{"formula": "Cd2HgTe3", "sg": "P3m1", "xc": "r²SCAN", "lattice constant a [Å]": 4.645, "lattice constant c [Å]": 11.36}
{"formula": "PbMn₂Cl₆", "sg": "P3̄1m, no. 162", "xc": "PET-OMat-S (machine-learned potential)", "volume [Å³/atom]": 26.3}
{"formula": "fluorite PaO₂", "xc": "PET-OMat-S (machine-learned potential)", "volume [Å³/atom]": 13.6, "experiment": "volume 14.00 Å³/atom (diffraction)"}
{"formula": "ZnGa₂S₂TeSe", "sg": "P1, no. 1", "xc": "HSE06", "electron effective mass [m_e]": 0.20}
{"formula": "VW₈", "sg": "I4/mmm, no. 139", "case": "(100) surface plane, 14.1 Å slab", "xc": "r2SCAN+rVV10", "density of states within about 0.2 eV of the Fermi level [states/eV per atom]": 0.667}
{"formula": "Co₃Cu", "sg": "P6̄m2, no. 187", "xc": "PBEsol", "density of states within about 0.4 eV of the Fermi level [states/eV per atom]": 0.973, "spin polarisation near the Fermi level [%]": -50.26, "shear modulus (Hill average) [GPa]": 94.17, "Young's modulus (Hill average) [GPa]": 247.1, "elastic constant C11 [GPa]": 372.1, "elastic constant C12 [GPa]": 189.2}
{"formula": "Rb2AgCl7", "sg": "C2/m", "case": "(010) surface, 10.3 Å film", "xc": "r2SCAN+D3(BJ)-ATM", "surface energy [J/m2]": 0.21}
{"formula": "Hg3Mg2S4Se", "sg": "Imm2", "xc": "HSE06", "calculated band gap [eV]": 0.00}
{"formula": "ZnCdN12", "sg": "P1", "xc": "PET-OMAD-S (machine-learned potential)", "highest zone-centre vibration of the computed cell [cm⁻¹]": 2240}
{"formula": "Co₂Ni", "sg": "I4₁/amd, no. 141", "case": "(001) surface plane, 15.5 Å slab", "xc": "r²SCAN", "magnetic moment [μB/atom]": 1.46}
{"formula": "2H-NbS₂", "sg": "P6₃/mmc, no. 194", "case": "substitutional Zn on the Nb site (Zn_Nb), substituted fraction x = 1/8", "xc": "r2SCAN+D3(BJ)", "lattice constant a [Å]": 3.340, "lattice constant c [Å]": 11.96, "mean distance from the doped site to its 6 nearest neighbours [Å]": 2.525, "change in volume per atom [%]": 0.479}
{"formula": "wolframite-type GaTaO₄", "case": "(010) surface plane, 5.6 Å slab", "xc": "HISS+SOC", "remark": "doubtful: the cells may differ in a second way, such as a distortion that only some of them made, so their differences needn't come from the stated change", "calculated band gap [eV]": 6.25, "experiment": "bulk GaTaO4 (P2/c): band gap 4.61 eV (powder, diffuse reflectance)"}
{"formula": "SnPtS2Te2", "sg": "Pm", "case": "neutral Sn-on-S antisite (next to 1 Pt and 2 Sn), 24-atom cell, from the pure elements", "xc": "rev-vdW-DF2", "remark": "doubtful: it includes the strain energy of another functional's geometry", "formation energy [eV]": 1.13}
{"formula": "Ru₅Rh", "sg": "R32, no. 155", "case": "neutral C interstitial defect (Cᵢ), simulation box of 24 atoms", "xc": "HSE12s", "density of states within about 0.4 eV of the Fermi level [states/eV per atom]": 0.710}
{"formula": "Zr₅Sc₃Si", "sg": "Fmm2, no. 42", "xc": "MACE-MPA-0 (machine-learned potential)", "volume [Å³/atom]": 21.5}
{"formula": "Ge2As2Te5", "sg": "P-3m1", "case": "Cl substituting for Te (next to 3 As), 20% Cl", "xc": "HSE06", "remark": "doubtful: the k-mesh, or the interpolation on it, may be too coarse", "calculated widest gap near the Fermi level [eV]": 0.508}
{"formula": "HgGa₂S₂Se₂", "sg": "C2, no. 5", "case": "neutral vacant Ga site (Va_Ga) (site 2 of 2), simulation box of 35 atoms", "xc": "LDA", "net spin moment of the cell [μB]": 1, "largest spin moment on one atom [μB]": 0.232}
{"formula": "Co₂AuCuSn₄", "sg": "P3̄m1, no. 164", "case": "(101̄0) surface plane, 3.5 Å slab", "xc": "r²SCAN", "surface energy [J/m2]": 0.86}
{"formula": "Na₂Li₂PbSb₂", "sg": "R3̄m, no. 166", "xc": "HISS+SOC", "electron effective mass [m_e]": 0.30}
{"formula": "Au₄Ag₅In", "sg": "C2/m, no. 12", "case": "(100) surface plane, 7.2 Å slab", "xc": "HSE06", "calculated band gap [eV]": 0.00}
{"formula": "Mg₂TiGeN₄", "sg": "Pmn2₁, no. 31", "xc": "revTPSS", "formation energy [eV/atom]": -0.92}
{"formula": "NiCo₂Te₄", "sg": "I4₁/amd, no. 141", "case": "neutral vacant Co site (Va_Co), simulation box of 28 atoms", "xc": "r²SCAN", "mean outward shift of the defect site's first shell of neighbours [Å]": 0.048, "largest shift of a host atom [Å]": 0.054}
{"formula": "LaRuFeSi2", "sg": "I-4m2", "case": "Zr substituting for La, 1 in 5", "xc": "rSCAN", "remark": "doubtful: it includes the strain energy of another functional's geometry", "substitution energy [eV]": 0.79}
{"formula": "YPO₄", "sg": "P6₂22, no. 180", "xc": "MACE-MPA-0 (machine-learned potential)", "volume [Å³/atom]": 20.7, "experiment": "YPO4 (I41/amd): volume 11.94 Å³/atom (diffraction)"}